According to PBEsol, monoclinic TaRh (space group P2$_1$/m, #11) has a lowest q = 0 optical phonon frequency ν$_{opt}$ (minus sign if imaginary) of 76.01 1/cm, an electron-phonon coupling constant λ of 0.524 and an electron mean free path at 300 K of 5.611 nm.

At the PET-OMat-S (machine-learned potential) level, monoclinic Zr$_2$AlSi$_2$ (space group C2/c, #15) shows a mean atomic volume of 17 Å^3/atom.

At the BEEF-vdW level, Al2S2Se (space group Imm2) shows a mean atomic volume of 24 Å^3/atom.

At the MS2 level, orthorhombic MgSbAs (space group Pna2$_1$, #33) shows a mixing enthalpy with respect to Pna21 MgSb$_2$ and Pna21 MgAs$_2$ of 10.59 meV/atom.

According to r2SCAN, Co3Al2Ge (space group Cmmm) has an enthalpy of formation of -0.4 eV/atom.

According to HSE06, wurtzite-stannite Cu$_2$CdSiS$_4$ (+1.5% uniaxial strain along [010]) has a calculated min. direct gap of 2.355 eV. Measurements on unstrained Cu2CdSiS4 (Pmn21) find an optical gap of 2.52 eV (at an unstated temperature, by diffuse reflectance spectroscopy).

At the HISS level, ZrTiSi (space group P-62m) shows a mean atomic volume of 17 Å^3/atom.

At the HSE12s+SOC level, orthorhombic HfCoZn (space group Cmcm, #63) (+1.5% uniaxial strain along [100], other dimensions held) shows a mean density of states in a window of roughly ±0.2 eV centred on E$_F$ of 0.468 states/eV per atom.

According to HSE06, orthorhombic ordered LaSn$_{0.5}$Si$_{1.5}$Sb (space group Fmmm, #69) has an enthalpy of formation of -0.3 eV/atom.

At the PBEsol level, tetragonal LaNbO$_4$ (space group I4$_1$/a, #88) (-0.8% biaxial strain in the (001) plane) shows a mean atomic volume of 14 Å^3/atom. In experiments on unstrained LaNbO4 (C2/c), the volume is 13.95 Å³/atom (diffraction).

According to QSGW, ScIn2N3 (space group P-3m1) (-1.5% biaxial strain in the (0001) plane) has a calculated min. direct gap of 2.497 eV.

At the MACE-MPA-0 (machine-learned potential) level, cubic Al$_2$LaCu (space group F$\bar{4}$3m, #216) (remark: without LO-TO splitting) shows an ω$_{max}$(Γ) of 253 1/cm.

According to PBEsol, In2Ga3P4Sb (space group R3m) has a lowest q = 0 optical phonon frequency ν$_{opt}$ (minus sign if imaginary) of 37.08 1/cm.

At the HSEsol+SOC level, monoclinic ordered Sn$_{0.5}$Ge$_{2.5}$N$_4$ (space group Pm, #6) (remark: doubtful) shows a m$_h$* (harmonic average over directions) of 4.798 mₑ.

At the PBEsol level, monoclinic Au$_5$BiF$_8$ (space group C2/m, #12) shows an enthalpy of formation of -0.9 eV/atom.

At the HSE06 level, CoCuTi2 (space group Imm2) (on the lattice of CoCuAl2) shows a mean density of states in a window of roughly ±0.2 eV centred on E$_F$ of 0.578 states/eV per atom and an average Fermi velocity of 3.695 10⁵ m/s.

According to PET-MAD-S 1.6 (machine-learned potential), rhombohedral Ba$_2$AuO$_2$Cl (space group R$\bar{3}$m, #166) has a G$_{Hill}$ of 13.22 GPa, a polycrystalline Young's modulus (Hill) of 36.01 GPa, a c$_{11}$ of 71.56 GPa, a c$_{12}$ of 38.95 GPa, a c$_{13}$ of 30.12 GPa and a c$_{33}$ of 56.09 GPa.

According to rVV10, monoclinic MgSnO$_3$ (space group P2$_1$/m, #11) (+3% biaxial strain in the (001) plane) has a lowest q = 0 optical phonon frequency ν$_{opt}$ (minus sign if imaginary) of 87.74 1/cm.

According to HSE06, rock-salt MgSe (space group Fm$\bar{3}$m, #225) (+4.5% biaxial strain in the (110) plane, other dimensions held) has a calculated min. direct gap of 2.749 eV. Experimentally, unstrained MgSe (zinc blende, F-43m) has a band gap of 4.05 eV (300 K).

According to vdW-DF3-opt1, rhombohedral Sc$_2$YGaN$_4$ (space group R3m, #160) has an enthalpy of formation of -1.6 eV/atom.

According to SCAN0, Ba3SrNb2O9 (space group P-3m1) (-1.5% biaxial strain in the (10-10) plane) has a calculated min. direct gap of 5.665 eV.

At the r2SCAN level, orthorhombic ordered K$_{0.5}$Na$_{0.5}$Mg$_{0.25}$Zn$_{0.75}$P (space group Fmm2, #42) shows a cell length a of 8.291 Å, a cell length b of 8.328 Å, a c-axis length of 15.04 Å, a ρ$_{calc}$ of 2.997 g/cm³, a mean nearest-neighbour distance of 2.698 Å and an average distance from K to its 13 nearest neighbors of 3.477 Å.

According to HSE06, rhombohedral ordered Mg$_{0.2}$Cd$_{0.8}$Te (space group R3m, #160) (+2.25% uniaxial strain along [1-100]) has a calculated min. direct gap of 1.631 eV, an E(ε) − E(0) of 2.258 meV/atom and a uniaxial stress (+ tensile, − compressive) of 0.934 GPa.

At the r²SCAN-L level, rhombohedral ordered In$_{1.5}$Al$_{0.5}$Se$_3$ (space group R3, #146) (-0.75% biaxial strain in the (0001) plane) (remark: doubtful: the gap is so narrow that the bands may be crossed or inverted) shows a calculated band gap of 0.1 eV.

According to v2-sregTM, rhombohedral Nb$_3$C$_2$ (space group R3m, #160) (on the lattice of Zr3C2) has a mean density of states in a window of roughly ±0.2 eV centred on E$_F$ of 0.576 states/eV per atom.

According to r2SCAN, HfSnGe2O8 (space group C2/m) has an enthalpy of formation of -2.2 eV/atom.

According to r2SCAN, Ga3AlP3N (space group Pmm2) has a ρ$_{calc}$ of 4.072 g/cm³, a mean nearest-neighbour distance of 2.166 Å, a cell length a of 3.655 Å, a cell length b of 7.428 Å, a c-axis length of 5.152 Å and an average distance from N to its 4 nearest neighbors of 2.029 Å.

According to PET-MAD-S 1.6 (machine-learned potential), CdPbSnSe3 (space group P3m1) has a lowest q = 0 optical phonon frequency ν$_{opt}$ (minus sign if imaginary) of 45.99 1/cm.

At the PBEsol level, Ti5Ag (space group Cmmm) shows an incompressibility of 122 GPa.

According to PBEsol, trigonal La$_3$Pb$_2$Ga (space group P$\bar{3}$m1, #164) has a ρ$_{calc}$ of 8.464 g/cm³, a mean nearest-neighbour distance of 3.349 Å, a cell length a of 5.485 Å, a c-axis length of 6.783 Å and a mean bond length between the Pb site and its 14 nearest neighbours of 3.599 Å.

At the vdW-DF-cx+U level, orthorhombic ordered Cd$_{0.2}$Hg$_{0.6}$Zn$_{0.2}$Te (space group Imm2, #44) (at 2 GPa) shows a mean atomic volume of 32 Å^3/atom.

At the OFR2 level, Sc2HfAu (space group P4/mmm) (on the lattice of Sc2HfCu) shows a mean density of states in a window of roughly ±0.2 eV centred on E$_F$ of 0.988 states/eV per atom and an average Fermi velocity of 2.923 10⁵ m/s.